First-principles data

| Crystal | Symmetry | Case | Theory | Remark | Result | observed |
|---|---|---|---|---|---|---|
| TiNbRu2 | Fm-3m | - | DFT-LDA | - | mean magnitude of the group velocity on the Fermi surface 3.358 10⁵ m/s | - |
| MoVS4 | Pmma | freestanding sheet, 1 layer | optB88-vdW | - | mean density of states in a window of roughly ±0.2 eV centred on EF 0.558 states/eV per atom | - |
| SnPb2SiO8 | P2 | - | SevenNet-l3i5 (machine-learned potential) | - | Debye temperature (elastic) 380.4 K | - |
| α-ZrSi | Pnma | (100) surface, 13.9 Å film | DFT (PBEsol) | - | mean density of states in a window of roughly ±0.2 eV centred on EF 0.532 states/eV per atom | - |
| Ga2SeS | - | neutral S-on-Se antisite in a sheet, 48-atom cell | AM05 | - | ionization potential 5.38 eV | - |
| ordered Ga0.4Al0.6P0.8As0.2 | Cm | neutral v_Ga center (site 1 of 2), 30-atom cell | WC | doubtful: the moment doesn't fit the electron count, so bands are partly filled on this k-mesh | cell spin magnetic moment 1.381 μB; maximum atom-resolved spin moment 0.348 μB | - |
| ordered CaBe2As1.5P0.5 | Cm | - | HSE06@PBE | - | theoretical band gap 1.34 eV | - |
| GeSi2N4 | Cc | Sb_Ge center, 1 in 4 | DFT (PBEsol) | doubtful | theoretical largest gap near EF 1.465 eV | - |
| NiPS | P2_13 | - | DFT (PBE) | - | unit-cell edge length a 5.551 angstrom | a = 5.539 Å (diffraction) |
| TiVO4 | Cmmm | (010) surface, 13.0 Å film | DFT (PBEsol) | - | mean density of states in a window of roughly ±0.2 eV centred on EF 0.372 states/eV per atom; spin polarization near EF 99.58 %; maximum atom-resolved spin moment 1.068 μB | - |
| orthorhombic magnesium silicon nitride | Pna2_1 | - | PBE0@PBE | - | theoretical largest gap near EF 6.182 eV; theoretical energy gap between occupied and unoccupied states 6.182 eV | band gap = 5.6 eV (wurtzite-type superstructure, orthorhombic, powder, X-ray absorption and emission spectroscopy) |
| ordered Zr0.5Ti0.5N | R-3m | - | RPBE | doubtful: it includes the strain energy of another functional's geometry | enthalpy of formation -1.69 eV atom⁻¹ | - |
| MgZnO2 | Cm | (010) surface, 6.5 Å film | rigid-ion Morse (force field) | - | surface energy 1.27 J/m2 | - |
| Fe5Ni2 | C2/m | - | WC | - | theoretical band gap 0.00 eV | - |
| In2GaSb3(100) surface | I-4m2 | 6.9 Å film | HSE06 hybrid DFT | - | electron affinity 4.17 eV | - |
| ScGaS3 | P3m1 | freestanding sheet, 1 layer | PBE+D3(BJ) | - | enthalpy of formation -1.35 eV atom⁻¹ | - |